C14H20Cl4N2O4U (P-1): calculated and measured properties

### Volume
| source | value | notes |
|---|---|---|
| expt. | 11.34 Å³/atom | 100 K, diffraction |
| r2SCAN+rVV10 | 10.86 Å³/atom | calculated |